DFT results

According to MACE-MPA-0 (machine-learned potential), tetragonal Ta2S5 (space group I4/mmm, No. 139) has a cell volume per atom of 34.6 Å^3/atom.
At the rev-vdW-DF2 level, HfPtSe4 (space group C2/m) shows a cell volume per atom of 23.5 Å^3/atom.
Experimentally, AuIn2 (Fm-3m) has a volume of 22.91 Å³/atom (diffraction). According to PBE, AuIn2 (space group Fm-3m) has a cell volume per atom of 25.2 Å^3/atom.
According to PBE, AlInN2 (space group R-3m) has a cell volume per atom of 10.8 Å^3/atom.
When unstrained CeO2 (Fm-3m) is measured, the volume is 13.19 Å³/atom (295 K, diffraction). According to PBE+D3(BJ), fluorite cerium dioxide (-1% uniaxial strain along [110]) has a cell volume per atom of 13.4 Å^3/atom.
At the PET-OMat-S (machine-learned potential) level, monoclinic Nb2TiVS8 (space group Cm, No. 8) shows a cell volume per atom of 22.2 Å^3/atom.
According to r2SCAN, trigonal Sn6CO (space group P312, No. 149) has a cell volume per atom of 21.8 Å^3/atom.
According to GFN1-xTB (tight binding), rhombohedral InGaPAs (space group R3m, No. 160) (-1.2% biaxial strain in the (0001) plane) has a cell volume per atom of 24.0 Å^3/atom.
According to optB88-vdW, trigonal WMoS2Te2 (space group P3m1, No. 156) has a cell volume per atom of 22.5 Å^3/atom.
At the MACE-MPA-0+D3(BJ) (machine-learned potential) level, rhombohedral CuNbS3 (space group R3c, No. 161) shows a cell volume per atom of 17.8 Å^3/atom.
According to SevenNet-l3i5 (machine-learned potential), orthorhombic Fe5Ni3 (space group Cmmm, No. 65) (+2.4% biaxial strain in the (100) plane) has a cell volume per atom of 11.7 Å^3/atom.
According to PBEsol+D3, cubic Na3SI (space group Pm-3m, No. 221) (started as Pm-3m) has a cell volume per atom of 28.6 Å^3/atom.
At the PBEsol level, orthorhombic ordered Sn0.5Ge0.5 (space group I2_12_12_1, No. 24) (-1.6% biaxial strain in the (001) plane) shows a cell volume per atom of 28.0 Å^3/atom.
At the r2SCAN level, monoclinic HfNiGe2Si2 (space group C2, No. 5) (at 5 GPa) shows a cell volume per atom of 14.8 Å^3/atom.
According to PBEsol, trigonal Sn2Zn2S3Se (space group P3m1, No. 156) has a cell volume per atom of 25.9 Å^3/atom.
In the lab, Sn2Co (I4/mcm) shows a volume of 18.42 Å³/atom (diffraction). At the SevenNet-0 (machine-learned potential) level, tetragonal Sn2Co (space group I4/mcm, No. 140) shows a cell volume per atom of 18.6 Å^3/atom.
At the PBE level, hexagonal PdCo2RuGe2 (space group P-6m2, No. 187) (at 20 GPa) shows a cell volume per atom of 12.3 Å^3/atom.
At the PBEsol level, cubic CdZnGa4O8 (space group F-43m, No. 216) (-2.4% uniaxial strain along [110]) shows a cell volume per atom of 10.9 Å^3/atom.
Experiment gives AgI (P6mm) a volume of 34.45 Å³/atom (diffraction). According to GFN1-xTB (tight binding), silver iodide-IV (remark: doubtful: it relaxed to a cell whose proportions differ from the given one's by over 8%) has a cell volume per atom of 31.4 Å^3/atom.
At the PBE level, monoclinic RbKLa2Te4 (space group C2/m, No. 12) (+0.5% uniaxial strain along [001]) shows a cell volume per atom of 40.9 Å^3/atom.
According to rigid-ion Morse (force field), orthorhombic ordered Sn0.5Si0.5O2 (space group Fmmm, No. 69) (at 6 GPa) has a cell volume per atom of 21.9 Å^3/atom.
According to LDA, rhombohedral Ge2Hf3C3Sn2 (space group R3m, No. 160) has a cell volume per atom of 18.5 Å^3/atom.
At the PBEsol level, Sr2TiFeO6 (space group P4/mmm) shows a cell volume per atom of 11.3 Å^3/atom.
According to PBE, orthorhombic TiSi2O6 (space group C222, No. 21) has a cell volume per atom of 16.0 Å^3/atom.
At the MACE-MPA-0+D3(BJ) (machine-learned potential) level, monoclinic BST50 (BaSrTi2O6) (space group Cm, No. 8) (+2% biaxial strain in the (001) plane) shows a cell volume per atom of 12.9 Å^3/atom.
According to PBE, orthorhombic Ga3P2As (space group Imm2, No. 44) has a cell volume per atom of 21.7 Å^3/atom.
According to PBEsol, Sb2O4Se (space group C2/m) (at 6 GPa) (remark: doubtful) has a cell volume per atom of 20.2 Å^3/atom.
According to GFN1-xTB (tight binding), trigonal ordered InP0.5As0.5 (space group P3m1, No. 156) (P3m1 order with 38% unlike pairs) has a cell volume per atom of 27.3 Å^3/atom.
At the PBE level, hexagonal MoPdGe (space group P-62m, No. 189) shows a cell volume per atom of 15.4 Å^3/atom.
According to PET-MAD-S 1.6 (machine-learned potential), tetragonal La2AgInSb4 (space group P-4m2, No. 115) (at 6 GPa) has a cell volume per atom of 25.3 Å^3/atom.
At the MACE-MPA-0 (machine-learned potential) level, PbGe5 (space group P3m1) shows a cell volume per atom of 26.1 Å^3/atom.
According to PET-OMat-S (machine-learned potential), trigonal HfWCN (space group P3m1, No. 156) has a cell volume per atom of 11.3 Å^3/atom.